compound; symmetry; method; volume [Å³/atom]; measured
NbFe6Ge6; #191; DFT (r2SCAN); 13.6; volume 13.40 Å³/atom (diffraction)
tetragonal lanthanum niobate; -; DFT-PBE; 14.4; LaNbO4 (C2/c): volume 13.85 Å³/atom (diffraction)
Y2BiAs; #141; DFT (r2SCAN); 28.2; -
AgNbCl6; R-3; r2SCAN+rVV10; 23.9; -
P4S4 (tetraphosphorus tetrasulfide); #36; r2SCAN+D4; 25.9; P4S4 (C2/c): volume 23.57 Å³/atom (diffraction)
Sr(OH)F (strontium hydroxyfluoride); #186; r2SCAN+rVV10; 12.9; -
Bi2CoFeO6; #107; r2SCAN+U; 13.2; -
BaInAl; #187; DFT (r2SCAN); 33.8; -
WMo2B2; #65; DFT (r2SCAN); 11.4; -
ScPtZn; Cmcm; DFT (r2SCAN); 17.1; -
CuHgSbSe2S; Cmc21; r2SCAN+rVV10; 24.4; -
CrBe3; Pm-3m; DFT (r2SCAN); 8.7; -
Sr(OH)2; Cmc21; r2SCAN+rVV10; 11.7; -
Fe2Co; #164; DFT (r2SCAN); 11.5; -
ScAlB2; #160; DFT (r2SCAN); 11.9; -
C2NCl5; #11; r2SCAN+D4; 22.9; -